AM05 gives Pb₂SSe (space group I4₁/amd, tetragonal) (at 3 GPa) (remark: doubtful: the gap is so narrow that the bands may be crossed or inverted) a calculated direct gap Eg,dir of 0.063 eV. When PbS0.5Se0.5 (alloy, Fm-3m) at ambient pressure is measured, the band gap is 0.33 eV (300 K). HSE06 predicts that K₃RbGe₂As₄ (space group Cm, monoclinic) (-2% uniaxial strain along [100]) has a calculated direct gap Eg,dir of 1.797 eV. B3PW91 gives Cd2HgZnSe4 (space group Cm) (+1.6% biaxial strain in the (001) plane) a calculated direct gap Eg,dir of 1.288 eV. MN12-SX predicts that CdZn₃Se₃Te (space group Cm, monoclinic) (+1.5% uniaxial strain along [001]) has a calculated direct gap Eg,dir of 1.178 eV.